Task: estimate the PBEsol result for Ni2CuMg3 (P-3m1) (remark: without LO-TO splitting).
Answer: top zone-centre optical mode 303 cm^-1

Q: What does rMS-RPBEl give for Heusler GaMnRu2 (remark: not the ground state)?
A: The DOS near EF (about ±0.2 eV) is 0.328 states/eV per atom, the average Fermi velocity is 3.601 10⁵ m/s, the spin polarization ratio near the Fermi energy is 65.97 % and the largest atomic spin magnetic moment is 2.635 μ_B.

As measured, CaO (Fm-3m) has a volume of 13.92 Å³/atom (298 K, diffraction).
Task: estimate the rigid-ion Morse (force field) result for B3 calcia.
Answer: volume 18.6 A^3/atom

Task: estimate the r²SCAN result for zinc-blende GeSi.
Answer: unit-cell edge length a 5.544 Å, calculated density 3.926 g/cm3, nearest-neighbor distance averaged over all atoms 2.401 Å, minimum first-shell distance around Si 2.401 Å and maximum first-shell Si–neighbour separation r_max 2.401 Å

Q: What does WC give for Ag2CsF3 (Immm)?
A: The calculated direct gap Eg,dir is 1.192 eV.

Task: estimate the PBEsol result for RbMgSbI6 (P312) (at 6 GPa).
Answer: lowest ω_opt(Γ) (< 0 if imaginary) -38.51 cm^-1, average ε∞ 5.940, zero-frequency electronic refractive index (directional average) 2.437 and optical anisotropy Δn (ne − no) -0.085

Q: What does r²SCAN give for hexagonal FeInO3 (P = 9 GPa) (remark: not the ground state)?
A: The change in cell volume is -4.328 %.

Task: estimate the r2SCAN+D3(BJ)-ATM result for Ir2TiWY (I-4m2).
Answer: ΔHf -0.65 eV atom⁻¹